Calculated properties

r2SCAN+rVV10 run on Mn3Se2S (P63/mmc) finished: net moment = 0.0 μB per atom
r2SCAN run on Sr2Ca2NiMnNb2O12 (Cc) (remark: not an altermagnet) finished: spin polarisation of a current along its best direction = 0.00 %, largest altermagnetic splitting = 0.00 eV, mean altermagnetic splitting = 0.000 eV
r2SCAN run on Ga3O4 (P-1) finished: volume = 12 Å³ per atom
r2SCAN+rVV10 run on LiHg2InS4 (I-42m) finished: energy of formation = -0.7 eV per atom
r2SCAN run on KNa2NiO2 (I4/mmm) finished: bulk modulus = 45 GPa
r2SCAN run on MnFeN (Pmn21) finished: lead of the best altermagnetic order over the best other = -15.7 meV per magnetic atom
r2SCAN+U run on copper(I) ferrite (P42/mmc) finished: energy of formation = -1.2 eV per atom [measured: CuFeO2 (R-3m): formation enthalpy -512.9 kJ/mol, or -1.329 eV/atom (298 K, Kubaschewski's thermochemical tables)]
r2SCAN run on InTiO (Pmmn) finished: energy of formation = -1.7 eV per atom